Crystal & Symmetry & Case & Theory & Calculated electronic band gap [eV] & measured \\
\hline
cubic Li$_2$RhGa & F$\bar{4}$3m & +3% biaxial (001) strain at constant perpendicular cell length & DFT-LDA & 0.0 & - \\
orthorhombic TiSO$_5$ & Pnma & - & PBE0 & 4.3 & - \\
tetragonal Bi$_4$Sb & I4/mmm & - & GGA-PBE & 0.0 & - \\
orthorhombic Fe$_3$Co$_2$Ni & Cmmm & uniaxial strain ε = -1.5% along [100] & GGA-PBEsol & 0.0 & - \\
Bi2Se3 & R-3m & - & HSEsol & 0.0 & band gap 0.27 eV (tetradymite, 298 K) \\
cubic LaAlO3 & Pm-3m & - & HSE06@PBE & 5.2 & LaAlO3 (R-3c): band gap 5.6 eV (single crystal, optical measurement) \\
trigonal ZrMoN$_2$ & P$\bar{3}$m1 & +1.5% biaxial (11$\bar{2}$0) strain at constant perpendicular cell length & GGA-PBEsol & 0.0 & - \\
Pb2GaNbO6 & P4/mmm & - & GGA-PBE & 1.1 & - \\
hexagonal AgSn$_2$ & P6/mmm & lattice fixed to that of AgBi$_2$ & GGA-PBE & 0.0 & - \\
Hg4SeTe3 & R-3m & on the lattice of Pb4SeTe3 & GGA-PBEsol & 0.0 & - \\
Sr2ScNbO6 & Pmm2 & - & HSE & 2.6 & - \\
Ga2AlAs3 & P3m1 & -1% uniaxial strain along [11-20] & LAK & 1.6 & - \\
Cr3Si-type Nb$_3$Pt & - & external pressure of 2 GPa & LAK & 0.0 & Nb3Pt (A15, Pm-3n) at ambient pressure: band gap 0 eV (a metal, no gap) \\
orthorhombic W$_2$TeO$_9$ & Cmmm & external pressure of 2.5 GPa & HSE06@PBE & 2.3 & - \\
GaP & R-3m & - & HSE06@PBE & 1.5 & GaP (phase not stated): band gap 2.34 eV (77 K) \\
orthorhombic ZrSi$_2$O$_6$ & C222 & external pressure of 1.5 GPa & HSE06@PBE & 6.8 & - \\
trigonal GeSi$_2$ & P3m1 & uniaxial strain ε = -1% along [0001] & PW91 & 0.5 & - \\
trigonal GeBi$_2$Sb$_2$S$_7$ & P$\bar{3}$m1 & - & rev-vdW-DF2 & 0.4 & - \\
orthorhombic TiTaSi$_4$ & F222 & external pressure of 12 GPa & RPBE & 0.0 & - \\
monoclinic AgGaSeTe & Cc & -2.4% isotropic strain within the (001) plane & HSE06@PBE & 1.2 & - \\
orthorhombic hafnium titanate (HfTiO$_4$) & Cmmm & - & HSE & 3.7 & HfTiO4 (orthorhombic, Pbcn): optical gap 3.42 eV (film, annealed, indirect allowed transition, XPS Hf:Ti 0.38:0.62, optical absorption) \\
rhombohedral HfZr$_2$TiO$_8$ & R3m & - & GGA-PBEsol & 2.0 & - \\
orthorhombic PtCuSn$_2$ & Pnnm & -1.5% isotropic strain within the (001) plane & DFT-LDA & 0.0 & - \\
Ge4SSe2Te & Pm & +1% biaxial strain in the (001) plane & HSE06@PBE & 1.2 & - \\